{"compound": "rhombohedral C₂VWZr", "space_group": "R3m", "system": "+2.4% biaxial strain in the (0001) plane", "method": "GGA-PBEsol", "unit-cell parameter a [angstrom]": 3.167, "lattice constant c [angstrom]": 21.38, "crystal density [g/cm^3]": 9.394, "⟨d_NN⟩ [angstrom]": 2.141, "distance from zirconium to the closest atom in its first coordination shell [angstrom]": 2.230, "first-shell Zr bond distance (max.) [angstrom]": 2.230}
{"compound": "hexagonal B₂Co₁₃La₃", "space_group": "P6/mmm", "method": "GGA-PBE", "unit-cell parameter a [angstrom]": 5.109, "lattice constant c [angstrom]": 10.74}
{"compound": "trigonal CrMnP₂", "space_group": "P3̄m1", "method": "GGA-PBE", "unit-cell parameter a [angstrom]": 3.146, "lattice constant c [angstrom]": 5.791, "crystal density [g/cm^3]": 5.652, "⟨d_NN⟩ [angstrom]": 2.315}
{"compound": "orthorhombic CCo₃Na", "space_group": "Amm2", "method": "GGA-PBE", "unit-cell parameter a [angstrom]": 4.848, "b-axis lattice constant [angstrom]": 5.158, "lattice constant c [angstrom]": 8.911}
{"compound": "orthorhombic Nb₃O₈Ti", "space_group": "Immm", "method": "r²SCAN", "unit-cell parameter a [angstrom]": 5.940, "b-axis lattice constant [angstrom]": 6.728, "lattice constant c [angstrom]": 6.878, "crystal density [g/cm^3]": 5.493, "⟨d_NN⟩ [angstrom]": 1.978, "distance from titanium to the closest atom in its first coordination shell [angstrom]": 1.924}
{"compound": "tetragonal ordered Hf₀.₅Ti₀.₅O₂", "space_group": "I4̄m2", "system": "-0.75% biaxial strain in the (001) plane", "method": "GGA-PBE", "unit-cell parameter a [angstrom]": 3.881, "lattice constant c [angstrom]": 10.25, "crystal density [g/cm^3]": 6.244, "⟨d_NN⟩ [angstrom]": 1.993, "distance from oxygen to the closest atom in its first coordination shell [angstrom]": 1.982, "first-shell O bond distance (max.) [angstrom]": 2.161, "observed": "unstrained Hf0.5Ti0.5O2 (Pbcn): density = 7.21 g/cm³"}
{"compound": "K4NaCl5", "space_group": "I4/m", "system": "at 4 GPa", "method": "GGA-PBE", "unit-cell parameter a [angstrom]": 9.348, "lattice constant c [angstrom]": 5.951, "crystal density [g/cm^3]": 2.277, "⟨d_NN⟩ [angstrom]": 2.860, "shortest Na nearest-neighbor distance [angstrom]": 2.779}
{"compound": "trigonal Co₉NbTa₂", "space_group": "P3̄m1", "system": "at 10 GPa", "method": "r²SCAN", "unit-cell parameter a [angstrom]": 5.034, "lattice constant c [angstrom]": 6.167, "crystal density [g/cm^3]": 12.09, "⟨d_NN⟩ [angstrom]": 2.516, "distance from niobium to the closest atom in its first coordination shell [angstrom]": 2.515, "first-shell Nb bond distance (max.) [angstrom]": 2.517}
{"compound": "cubic Mg₄O₈PbSi", "space_group": "F4̄3m", "method": "GGA-PBEsol", "unit-cell parameter a [angstrom]": 8.447, "crystal density [g/cm^3]": 5.075, "⟨d_NN⟩ [angstrom]": 1.895, "distance from magnesium to the closest atom in its first coordination shell [angstrom]": 1.997, "first-shell Mg bond distance (max.) [angstrom]": 2.191}
{"compound": "wurtzite zinc sulfide", "space_group": "P6₃mc", "method": "GGA-PBEsol", "unit-cell parameter a [angstrom]": 3.783, "lattice constant c [angstrom]": 6.211, "crystal density [g/cm^3]": 4.203, "⟨d_NN⟩ [angstrom]": 2.320, "distance from sulfur to the closest atom in its first coordination shell [angstrom]": 2.320, "first-shell S bond distance (max.) [angstrom]": 2.324, "observed": "a = 3.84, c = 6.28 Å (wurtzite), density = 4.09 g/cm³ (wurtzite 2H, X-ray density)"}
{"compound": "hexagonal CrSm₁₀Zn₃", "space_group": "P6₃/mmc", "method": "GGA-PBE", "unit-cell parameter a [angstrom]": 9.606, "lattice constant c [angstrom]": 9.874}
{"compound": "cubic ordered Cd₀.₅Zn₀.₅Al₂O₄", "space_group": "F4̄3m", "method": "GGA-PBEsol", "unit-cell parameter a [angstrom]": 8.256, "crystal density [g/cm^3]": 4.884, "⟨d_NN⟩ [angstrom]": 1.940}
{"compound": "tetragonal B₄Ni₄Sm", "space_group": "P4₂/n", "method": "GGA-PBE", "unit-cell parameter a [angstrom]": 7.161, "lattice constant c [angstrom]": 3.753}
{"compound": "monoclinic CrLiS₂", "space_group": "C2/m", "system": "-1.6% biaxial strain in the (001) plane", "method": "GGA-PBEsol", "unit-cell parameter a [angstrom]": 5.727, "b-axis lattice constant [angstrom]": 3.387, "lattice constant c [angstrom]": 6.018, "crystal density [g/cm^3]": 3.501, "⟨d_NN⟩ [angstrom]": 2.403, "distance from sulfur to the closest atom in its first coordination shell [angstrom]": 2.363, "observed": "unstrained CrLiS2 (ordered NiAs type, P-3m1): density = 3.26 g/cm³ (X-ray density, X-ray diffraction)"}
{"compound": "Tl2ClBr", "space_group": "R-3m", "method": "GGA-PBEsol", "unit-cell parameter a [angstrom]": 4.550, "lattice constant c [angstrom]": 22.24, "crystal density [g/cm^3]": 6.550, "⟨d_NN⟩ [angstrom]": 3.190}
{"compound": "full-Heusler GeLiPd₂", "method": "GGA-PBEsol", "unit-cell parameter a [angstrom]": 6.001, "crystal density [g/cm^3]": 8.989, "⟨d_NN⟩ [angstrom]": 2.598, "observed": "a = 6.008 Å (Heusler L21, 300 K, powder XRD)"}
{"compound": "tetragonal AgAs₂NiSr", "space_group": "I4̄m2", "system": "+2% biaxial strain in the (001) plane", "method": "GGA-PBEsol", "unit-cell parameter a [angstrom]": 4.340, "lattice constant c [angstrom]": 10.34, "crystal density [g/cm^3]": 6.894, "⟨d_NN⟩ [angstrom]": 2.688, "distance from strontium to the closest atom in its first coordination shell [angstrom]": 3.327, "first-shell Sr bond distance (max.) [angstrom]": 3.374}
{"compound": "tetragonal Fe₂PdRu", "space_group": "P4/mmm", "method": "GGA-PBEsol", "remark": "not the ground state", "unit-cell parameter a [angstrom]": 2.973, "lattice constant c [angstrom]": 5.884, "crystal density [g/cm^3]": 10.19, "⟨d_NN⟩ [angstrom]": 2.544, "distance from iron to the closest atom in its first coordination shell [angstrom]": 2.522, "first-shell Fe bond distance (max.) [angstrom]": 3.095}
{"compound": "S₃SeTaW", "system": "ultrathin sheet", "method": "GGA-PBEsol", "unit-cell parameter a [angstrom]": 3.262, "b-axis lattice constant [angstrom]": 5.658, "⟨d_NN⟩ [angstrom]": 2.437, "vertical distance between the top and bottom atoms [angstrom]": 3.267, "distance from tungsten to the closest atom in its first coordination shell [angstrom]": 2.407, "first-shell W bond distance (max.) [angstrom]": 2.544}
{"compound": "trigonal ordered ZnSe₀.₅Te₀.₅", "space_group": "P3m1", "method": "GGA-PBE", "unit-cell parameter a [angstrom]": 4.212, "lattice constant c [angstrom]": 6.915, "crystal density [g/cm^3]": 5.273, "⟨d_NN⟩ [angstrom]": 2.536, "distance from tellurium to the closest atom in its first coordination shell [angstrom]": 2.626, "first-shell Te bond distance (max.) [angstrom]": 2.677}
{"compound": "monoclinic ordered In₀.₅Al₀.₅Sb", "space_group": "Cm", "system": "+1.5% biaxial strain in the (010) plane", "method": "GGA-PBEsol", "unit-cell parameter a [angstrom]": 16.88, "b-axis lattice constant [angstrom]": 4.429, "lattice constant c [angstrom]": 10.83, "crystal density [g/cm^3]": 4.929, "⟨d_NN⟩ [angstrom]": 2.724, "distance from aluminum to the closest atom in its first coordination shell [angstrom]": 2.670}
{"compound": "orthorhombic B₇MnY₃", "space_group": "Cmcm", "method": "GGA-PBE", "unit-cell parameter a [angstrom]": 3.433, "b-axis lattice constant [angstrom]": 15.74, "lattice constant c [angstrom]": 9.302}
{"compound": "orthorhombic Fe₅Pt₂Ru", "space_group": "Cmmm", "method": "GGA-PBE", "unit-cell parameter a [angstrom]": 7.405, "b-axis lattice constant [angstrom]": 7.540, "lattice constant c [angstrom]": 3.754, "crystal density [g/cm^3]": 12.21, "⟨d_NN⟩ [angstrom]": 2.625}
{"compound": "cubic gold", "space_group": "Im3̄m", "method": "GGA-PBEsol", "unit-cell parameter a [angstrom]": 3.243, "crystal density [g/cm^3]": 19.17, "⟨d_NN⟩ [angstrom]": 2.809, "observed": "Au (native gold, Fm-3m): density = 19.3 g/cm³"}
{"compound": "orthorhombic ordered Hf₀.₂₅Zr₀.₇₅O₂", "space_group": "Amm2", "system": "-1.5% biaxial strain in the (001) plane", "method": "GGA-PBEsol", "unit-cell parameter a [angstrom]": 3.525, "b-axis lattice constant [angstrom]": 7.047, "lattice constant c [angstrom]": 10.40, "crystal density [g/cm^3]": 7.457, "⟨d_NN⟩ [angstrom]": 2.056, "distance from oxygen to the closest atom in its first coordination shell [angstrom]": 2.046}
{"compound": "m-hafnium oxide", "method": "GGA-PBEsol", "unit-cell parameter a [angstrom]": 5.077, "b-axis lattice constant [angstrom]": 5.157, "lattice constant c [angstrom]": 5.246, "crystal density [g/cm^3]": 10.33, "⟨d_NN⟩ [angstrom]": 2.065, "β angle of the conventional unit cell [°]": 99.65, "observed": "a = 5.117, b = 5.175, c = 5.291 Å (on the paper's own axes), density = 10.108 g/cm³ (monoclinic, baddeleyite type, 298 K, X-ray density)"}
{"compound": "Sc5InN6", "space_group": "P2/m", "system": "+2.4% biaxial strain in the (001) plane", "method": "GGA-PBEsol", "unit-cell parameter a [angstrom]": 5.640, "b-axis lattice constant [angstrom]": 3.262, "lattice constant c [angstrom]": 7.689, "crystal density [g/cm^3]": 4.973, "⟨d_NN⟩ [angstrom]": 2.249, "distance from nitrogen to the closest atom in its first coordination shell [angstrom]": 2.213}
{"compound": "rhombohedral GeLi₂S₆W", "space_group": "R3", "method": "GGA-PBEsol", "unit-cell parameter a [angstrom]": 6.153, "lattice constant c [angstrom]": 17.30, "crystal density [g/cm^3]": 4.063, "⟨d_NN⟩ [angstrom]": 2.329}
{"compound": "orthorhombic Ge₂NiTi", "space_group": "Pmn2₁", "system": "-0.75% uniaxial strain along [100]", "method": "GGA-PBEsol", "unit-cell parameter a [angstrom]": 3.843, "b-axis lattice constant [angstrom]": 5.795, "lattice constant c [angstrom]": 5.136, "crystal density [g/cm^3]": 7.310, "⟨d_NN⟩ [angstrom]": 2.438, "distance from titanium to the closest atom in its first coordination shell [angstrom]": 2.550}
{"compound": "trigonal MoReSe₈W₂", "space_group": "P3m1", "method": "PBE+D3(BJ)", "unit-cell parameter a [angstrom]": 3.273, "lattice constant c [angstrom]": 25.37, "crystal density [g/cm^3]": 9.042, "⟨d_NN⟩ [angstrom]": 2.528, "distance from selenium to the closest atom in its first coordination shell [angstrom]": 2.519, "first-shell Se bond distance (max.) [angstrom]": 2.534}
{"compound": "trigonal CHfN₅Zr₅", "space_group": "P3m1", "system": "-1.5% uniaxial strain along [1-100]", "method": "GGA-PBEsol", "unit-cell parameter a [angstrom]": 3.198, "lattice constant c [angstrom]": 15.86, "crystal density [g/cm^3]": 8.396, "⟨d_NN⟩ [angstrom]": 2.261, "distance from hafnium to the closest atom in its first coordination shell [angstrom]": 2.246, "first-shell Hf bond distance (max.) [angstrom]": 2.289}
{"compound": "Hf2TiSnS8", "system": "sheet, +1% uniaxial strain in its plane, at right angles to a shortest lattice vector", "method": "GGA-PBEsol", "unit-cell parameter a [angstrom]": 3.545, "b-axis lattice constant [angstrom]": 12.51, "⟨d_NN⟩ [angstrom]": 2.480, "vertical distance between the top and bottom atoms [angstrom]": 3.089, "distance from sulfur to the closest atom in its first coordination shell [angstrom]": 2.378, "first-shell S bond distance (max.) [angstrom]": 2.638}